tetragonal AgGaS$_2$ by hybrid DFT (HSE06) => atomic volume 22 Å³/atom [experiment: volume 21.15 Å³/atom (diffraction)]
monoclinic Cu$_2$SiS$_3$ by DFT (r2SCAN) => average electron effective mass 0.33 m0
Sc$_2$RhIr (Fm$\bar{3}$m, #225) by DFT (PBEsol) => density 9.87 g cm⁻³, density of states at the Fermi level 0.28 per eV per atom
YbRhIn$_5$ (P4/mmm, #123) by phonons alone in PBEsol, at 300 K => electron mean free path at 300 K 13.8 nm
Gd$_3$B$_2$N$_3$ (Cmmm, #65) by DFT (r2SCAN) (remark: the magnetic order is undecided) => magnetization M 0.0 μB per atom
Ga$_2$SiF$_6$ (P$\bar{3}$m1, #164) by r2SCAN+rVV10 => magnetization M 0.0 μB per atom
YScV$_2$O$_8$ (I$\bar{4}$m2, #119) by DFT (r2SCAN) => low-frequency dielectric constant 16
NbSiO$_3$(PO$_4$) (P2$_1$, #4) by DFT (r2SCAN) (remark: without LO-TO splitting) => highest Γ-point phonon frequency 1277 cm⁻¹